Computed values

r²SCAN predicts that Fe4 Ir1 Re1 (Cmmm) has a calculated band-gap energy of 0.00 eV.
HSE06 gives O3-NaCoO2 a calculated band-gap energy of 4.10 eV.
r²SCAN gives H2 Na2 O4 Si1 (C2) a calculated band-gap energy of 5.20 eV.
Experimentally, Cd1 Li2 S4 Si1 (orthorhombic, Pmn21) has a band gap of 3.76 eV. GW (G0W0@r2SCAN) gives Cd1 Li2 S4 Si1 (I-42m) a calculated band-gap energy of 4.55 eV.
Experiment gives UIr2Si2 (CaBe2Ge2 type, P4/nmm) a band gap of 0 eV (a metal, no gap). r²SCAN predicts that UIr2Si2 (I4/mmm) (no spin) has a calculated band-gap energy of 0.00 eV.
HSE06+D3 gives wurtsalt ZnZrN2 (P3m1) a calculated band-gap energy of 3.28 eV.
Experimentally, YOF (R-3m) has a band gap of 7.2 eV (powder). DD-r2SCANH with spin-orbit coupling predicts that rhombohedral YOF (R-3m) has a calculated band-gap energy of 8.25 eV.
r2SCAN+rVV10 predicts that In3 Zr1 (I4/mmm) has a calculated band-gap energy of 0.00 eV.
PBE gives Br1 N2 O4 Pa3 (R-3m) a calculated band-gap energy of 1.58 eV.
HSE06+D3 predicts that Cs2 S1 (P-3m1) has a calculated band-gap energy of 2.87 eV.
HSE06 predicts that perovskite CsCaH3 (Pm-3m) has a calculated band-gap energy of 4.30 eV.
When PtSe2 (1T, P-3m1) is measured, the band gap is 0.62 eV (film, bilayer, scanning tunneling spectroscopy). HSE06 predicts that 1T-PtSe2 has a calculated band-gap energy of 0.17 eV.
r²SCAN predicts that F4 Ga1 Na1 (C2) has a calculated band-gap energy of 6.41 eV.
DD-r2SCANH with spin-orbit coupling gives H2 O6 P2 Zr1 (P-3m1) a calculated band-gap energy of 8.00 eV.
r2SCAN+rVV10 gives Y3Th5Ru8 (Pm-3m) a calculated band-gap energy of 0.00 eV.
In experiments on IrSn2 (Fm-3m), the band gap is 0 eV (a metal, no gap). r2SCAN+rVV10 predicts that IrSn2 (Fm-3m) has a calculated band-gap energy of 0.00 eV.